{"formula": "cubic calcium ruthenium trioxide", "sg": "Pm-3m", "xc": "optB88-vdW", "magnetic moment per atom [μ_B/atom]": 0.34}
{"formula": "Bi3MnWO9", "sg": "P21", "xc": "PBE+U", "ΔHf [eV per atom]": -1.90}
{"formula": "In5PAs4", "sg": "I-4", "case": "+1% isotropic strain within the (001) plane", "xc": "r²SCAN+D3(BJ)-ATM", "strain energy [meV atom⁻¹]": 1.384, "mean biaxial stress (tension positive) [GPa]": 0.796}
{"formula": "InGaNSb", "sg": "R3m", "xc": "PET-OMat-S (machine-learned potential)", "remark": "without LO-TO splitting", "highest Γ-point phonon frequency [1/cm]": 505}
{"formula": "AgLi2F3", "sg": "I4/mmm", "xc": "PBE", "mass per unit volume [g/cm^3]": 4.051, "avg. NN distance rNN [Å]": 2.010, "lattice parameter a [Å]": 3.352, "unit cell dimension c [Å]": 13.04, "⟨d⟩ from the Ag site to its 6 NNs [Å]": 2.378}
{"formula": "NbWCr2N2", "sg": "P4/nmm", "case": "-1.5% isotropic strain within the (100) plane", "xc": "PBE", "D(E) averaged from about 0.4 eV below to about 0.4 eV above EF [states/eV per atom]": 0.442, "strain energy [meV atom⁻¹]": 8.065, "mean biaxial stress (tension positive) [GPa]": -8.111}
{"formula": "Na2SeO3 (sodium selenite)", "sg": "P321", "case": "+2.25% biaxial strain in (0001), no Poisson relaxation", "xc": "PBEsol", "directionally averaged hole effective mass (harmonic mean) [m_0]": 6.668, "strain energy [meV atom⁻¹]": 4.250, "mean biaxial stress (tension positive) [GPa]": 2.289}
{"formula": "3R-MoSSe", "xc": "HSE06@PBE", "theoretical band gap [eV]": 1.12, "measured": "MoSSe (Janus 1H monolayer, P3m1): optical gap 1.75 eV (monolayer, 77 K, photoluminescence)"}
{"formula": "Ta2NbVO10", "sg": "Pm", "case": "at a pressure of 4.5 GPa", "xc": "HSE06", "theoretical Eg^dir [eV]": 3.075}
{"formula": "GeO2 (germanium dioxide)", "sg": "Cc", "xc": "PBE", "lattice parameter a [Å]": 5.200, "b lattice parameter [Å]": 9.040, "unit cell dimension c [Å]": 8.648, "mass per unit volume [g/cm^3]": 3.420, "avg. NN distance rNN [Å]": 1.775, "lattice parameter β (conventional cell) [deg]": 91.31, "measured": "GeO2 (amorphous): density 3.64 g/cm³"}
{"formula": "AgCuBr2", "sg": "P3m1", "xc": "GFN1-xTB (tight binding)", "remark": "doubtful", "directionally averaged hole effective mass (harmonic mean) [m_0]": 2.822}
{"formula": "Al2PAs", "sg": "Pm", "xc": "GFN1-xTB (tight binding)", "volume per atom [Å^3/atom]": 21.5}